Calculations on MgZn5Se6 (P3m1) with DFT-r2SCAN yield a volume of 23.3 Å³/atom.

With DFT-PBEsol, we obtain for SnGeSeTe (Pm) a volume of 27.1 Å³/atom.

With r2SCAN+D3(BJ), we obtain for 1T-TaS2 (P-3m1) a volume of 19.3 Å³/atom. In the lab, TaS2 (Fmm2) shows a volume of 35.06 Å³/atom (diffraction).

Calculations on Sn2S2SeTe (P3m1) with rVV10 yield a volume of 26.7 Å³/atom.

Calculations on hexagonal WC (P-6m2) (-1.5% biaxial strain in the (11-20) plane) with r2SCAN+SOC yield a volume of 10.2 Å³/atom. Measurements on unstrained WC (P-6m2) find a volume of 10.38 Å³/atom (300 K, diffraction).

Calculations on GaAlSe3 (R3c) with DFT-PBEsol yield a volume of 20.8 Å³/atom.

With DFT-PBEsol, we obtain for Ti2Se3 (R-3c) a volume of 19.8 Å³/atom.

Calculations on CsBe4As3 (P4/mmm) with DFT-r2SCAN yield a volume of 18.9 Å³/atom.